Calculated properties

Q: What does r2SCAN give for AgCuAl4 [R-3m]?
A: The resistivity times mean free path, ρλ (along c) is 10.94 10⁻¹⁶ Ω m².

Q: What does PET-OMAD-S (machine-learned potential) give for Al6N4PAs [P3m1, no. 156]?
A: The formation energy is -0.87 eV/atom.

Q: What does B1WC give for γ-Ge3N4 [Fd-3m, no. 227] (P = 5 GPa)?
A: The calculated smallest direct gap is 3.475 eV.

Task: estimate the HSE06 result for InGaB2N4 [I-42m, no. 121] (uniaxial [001] strain of -0.8%).
Answer: calculated band gap 3.37 eV

Q: What does rVV10 give for HfZrSnSe6 [P312, no. 149]?
A: The elastic constant C44 is 9.11 GPa and the Poisson's ratio (Hill average) is 0.295.

Task: estimate the r2SCAN result for Hf4ZnInN2 [P-6m2, no. 187].
Answer: formation energy -1.09 eV/atom

Q: What does rVV10 give for CrFeSe2 [P-4m2] (remark: not the ground state)?
A: The formation energy is -0.22 eV/atom.

Task: estimate the r²SCAN+SOC result for Mg3TaN3 [Cmcm, no. 63] ((100)-plane biaxial strain: +2%).
Answer: energy relative to the unstrained cell 3.516 meV/atom and mean in-plane stress, positive in tension 1.884 GPa

Q: What does PBEsol give for Na5BiF8 [C2/m] (remark: doubtful: it relaxed to a cell whose proportions differ from the given one's by over 8%)?
A: The formation energy is -2.60 eV/atom.

Task: estimate the r2SCAN result for PdAuIn4 [P4/mmm, no. 123].
Answer: lowest optical phonon at the zone centre (negative if imaginary) 68.58 cm⁻¹

Q: What does r²SCAN+D3(BJ)-ATM give for LiZnBO3 [P-1, no. 2] (remark: doubtful)?
A: The hole mass (harmonic mean over directions) is 2.645 m_e.

Task: estimate the AM05 result for TiNbCu2 [P4/mmm, no. 123].
Answer: volume 14.1 Å³/atom

Q: What does GFN1-xTB (tight binding) give for SnSi3 [Imm2]?
A: The lowest optical phonon at the zone centre (negative if imaginary) is 36.07 cm⁻¹.

Q: What does r2SCAN give for In2Al2PSb3 [R3m, no. 160]?
A: The lowest optical phonon at the zone centre (negative if imaginary) is 30.36 cm⁻¹, the mean lattice thermal conductivity at 300 K is 7.550 W/(m K), the lattice thermal conductivity across the c axis at 300 K is 9.042 W/(m K) and the mean lattice thermal conductivity at 300 K with a single isotope of each element is 7.593 W/(m K).

Q: What does LDA give for Ca4TaSbN6 [C2, no. 5] (remark: doubtful: it includes the strain energy of another functional's geometry)?
A: The energy of mixing from Ca2TaN3 and Ca2SbN3 in the C2/c structure is 35.82 meV/atom.

Q: What does r2SCAN give for LaLuAg2Cu2Zn6 [Imm2, no. 44]?
A: The lowest optical phonon at the zone centre (negative if imaginary) is 53.16 cm⁻¹.

Task: estimate the PBEsol result for HfRh6Ga [P4/mmm].
Answer: bulk modulus 245 GPa

Task: estimate the PET-OMat-S (machine-learned potential) result for SiNbC2 [I41/amd] (remark: without LO-TO splitting).
Answer: highest zone-center phonon frequency 741 cm-1

Task: estimate the PET-OMAD-S (machine-learned potential) result for CaHfSb [P4/nmm, no. 129].
Answer: formation energy -0.73 eV/atom

Q: What does PBEsol give for Fe2CoPtNi2 [P4mm, no. 99] ((110)-plane biaxial strain: -1.6%)?
A: The density of states within about 0.2 eV of the Fermi level is 1.014 states/eV per atom, the spin polarisation near the Fermi level is -58.46 %, the largest spin moment on one atom is 2.683 μB, the energy relative to the unstrained cell is 4.942 meV/atom and the mean in-plane stress, positive in tension is -4.343 GPa.

In the lab, CuGaS2 (I-42d) shows a highest zone-centre phonon of 372 cm⁻¹ (chalcopyrite, Raman spectroscopy).
Task: estimate the r2SCAN result for chalcopyrite CuGaS2 [I-42d] (remark: without LO-TO splitting).
Answer: highest zone-center phonon frequency 361 cm-1

Task: estimate the HSE06 result for Mg2Mn5STe6 [R3m, no. 160] (in the unit cell of Mg2Zn5STe6).
Answer: net magnetic moment 1.79 μB/atom

Q: What does BEEF-vdW give for SnGe3 [Cmcm, no. 63]?
A: The volume is 27.5 Å³/atom.

Q: What does r2SCAN give for Zn6Se2Te3S [P1, no. 1]?
A: The formation energy is -0.70 eV/atom.